Computed values

HLE17 run on yttrium scandium indium nitride Y2ScInN4 (Cmmm, orthorhombic) finished: CBM effective mass = 0.34 m₀
CAM-B3LYP run on hexagonal InGaO3, (11-20)-plane biaxial strain: +1.6% finished: calculated minimum vertical band gap = 6.448 eV [experiment: unstrained InGaO3 (β-Ga2O3 type, C2/m): band gap 3.3 eV (approximate)]
rev-vdW-DF2 run on lithium hexafluorotitanate (P-31m, trigonal), shear strain of +3.38% between the [0001] and [1-100] directions finished: E_strain = 1.651 meV/atom, τ_shear = 1.542 GPa
DFT (PBEsol) run on yttrium indium sulfide YInS3 (Pnma, orthorhombic) finished: bulk modulus K = 71 GPa
TM run on In4NAs3 (R3m, rhombohedral), (0001)-plane biaxial strain: -2.4% finished: density of electronic states g(E) within roughly 0.2 eV on either side of the Fermi level = 0.114 states/eV per atom, E_strain = 10.95 meV/atom, mean in-plane stress (negative in compression) = -2.815 GPa
PET-OMat-S (machine-learned potential) run on cobalt iridium germanide CoIrGe2 (Pmn2_1, orthorhombic) finished: atomic volume = 14.8 A^3/atom
PET-OMat-S (machine-learned potential) run on Pd5Sn (C2/m), -3% biaxial strain in the (010) plane finished: atomic volume = 15.7 A^3/atom
DFT (PBEsol) run on magnesium scandium aluminum oxide Mg2Sc3AlO8 (R-3m, rhombohedral) finished: atomic volume = 11.3 A^3/atom
PET-MAD-S 1.6 (machine-learned potential) run on HfSi3C4 (P-4m2, tetragonal) (remark: doubtful: the cell is unstable against strain in DFT) finished: elastic tensor component C44 = 47.47 GPa, ν_H = 0.318, polycrystalline longitudinal sound velocity = 7.351 km s⁻¹, shear sound speed (polycrystalline) = 3.795 km s⁻¹, Debye temperature derived from elastic moduli = 558.8 K
r2SCAN+D3(BJ) run on TiAs2S6 (R3, rhombohedral) finished: lowest Γ-point phonon frequency excluding acoustic modes (imaginary reported as negative) = 100.3 1/cm
r2SCAN-L run on hafnium niobium carbide Hf2NbC2 (R-3m, rhombohedral) finished: density of electronic states g(E) within roughly 0.2 eV on either side of the Fermi level = 0.705 states/eV per atom
HSE06+D3(BJ) run on HgGaI4 (P-1) finished: calculated energy band gap = 2.85 eV
DFT (PBEsol) run on ilmenite-type calcium tin oxide finished: atomic volume = 13.3 A^3/atom [experiment: volume 13.29 Å³/atom (diffraction)]
hybrid DFT (HSE06) run on RhCu2In intermetallic (P4/mmm, tetragonal), -1.2% [001] uniaxial strain (remark: without LO-TO splitting) finished: maximum zone-center phonon frequency (no LO-TO splitting) = 218 1/cm
DFT (r2SCAN) run on titanium aluminum boride Ti3AlB (Pm-3m, cubic) finished: density of electronic states g(E) within roughly 0.2 eV on either side of the Fermi level = 0.553 states/eV per atom
DD-r2SCANH run on CsAg2F3 (Immm) finished: calculated minimum vertical band gap = 5.190 eV
WC run on NbCo4Al intermetallic (F-43m, cubic), +1.5% [001] uniaxial strain finished: density of electronic states g(E) within roughly 0.2 eV on either side of the Fermi level = 1.249 states/eV per atom
DFT (PBEsol) run on cesium rubidium telluride CsRb3Te2 (P-4m2, tetragonal) finished: elastic tensor component C13 = 8.41 GPa, elastic tensor component C33 = 20.11 GPa, elastic tensor component C44 = 4.66 GPa, ν_H = 0.317, polycrystalline longitudinal sound velocity = 2.359 km s⁻¹, shear sound speed (polycrystalline) = 1.221 km s⁻¹
DFT (LDA) run on zinc germanium arsenide (P-4m2, tetragonal) finished: density of electronic states g(E) within roughly 0.2 eV on either side of the Fermi level = 0.070 states/eV per atom
DFT (PBEsol) run on cadmium mercury beryllium sulfide Cd2HgBeS4 (Pmm2, orthorhombic) (remark: doubtful) finished: one-third of the trace of the high-frequency dielectric tensor = 7.043, n_avg (long-wavelength limit, mean over directions) = 2.654
HISS run on tin silicide Sn2Si3 (Imm2, orthorhombic) (remark: doubtful) finished: calculated minimum vertical band gap = 0.381 eV
PET-OMat-S+D3(BJ) (machine-learned potential) run on Cd3Ga3Te2SeI3 (P31m, trigonal) finished: lowest Γ-point phonon frequency excluding acoustic modes (imaginary reported as negative) = 33.25 1/cm
DFT (PBEsol) run on barium hafnium oxide Ba2HfO4 (I4/mmm, tetragonal) finished: atomic volume = 16.4 A^3/atom
HISS run on K3Br2ClF6 (C2/m, monoclinic) finished: enthalpy of mixing ΔH_mix from the R-3m end members KClF2 and KBrF2 = 0.774 meV/atom
DFT (LDA) run on Ta3W3Li4 intermetallic (Amm2, orthorhombic) finished: density of electronic states g(E) within roughly 0.4 eV on either side of the Fermi level = 0.797 states/eV per atom
r2SCAN+D3(BJ) run on magnesium cadmium zinc telluride MgCdZnTe3 (Cm, monoclinic) finished: orientationally averaged effective hole mass (harmonic average) = 0.334 m₀
MS2 run on gallium aluminum antimonide GaAlSb2 (P2_1/m, monoclinic) finished: orientationally averaged effective hole mass (harmonic average) = 0.220 m₀
DFT (PBEsol) run on silver tin fluoride AgSnF6 (P-1, triclinic), (001)-plane biaxial strain: +1.5% finished: calculated energy band gap = 0.00 eV
PBEsol+DMFT run on NbVRh4Sn2 (Cmmm) (remark: not the ground state) finished: calculated energy band gap = 0.00 eV
DFT (r2SCAN) run on SiGe4C (P3m1, trigonal), +0.75% [1-100] uniaxial strain finished: density of electronic states g(E) within roughly 0.2 eV on either side of the Fermi level = 0.072 states/eV per atom, E_strain = 0.444 meV/atom, uniaxial normal stress (compression negative) = 1.024 GPa
DFT (r2SCAN) run on lead cadmium selenide PbCdSe2 (R-3m, rhombohedral), +1% [0001] uniaxial strain finished: a-axis lattice constant = 4.180 angstrom, length of lattice vector c = 20.77 angstrom, crystallographic density D_x = 7.570 g/cc, mean distance to the closest neighbouring atom = 2.923 angstrom, shortest Pb–X distance (X in the first shell) = 3.073 angstrom, longest Pb–neighbour distance in the first coordination sphere = 3.073 angstrom
hybrid DFT (HSE06) run on MgLa2SiO6 (C2/m, monoclinic) finished: calculated energy band gap = 5.17 eV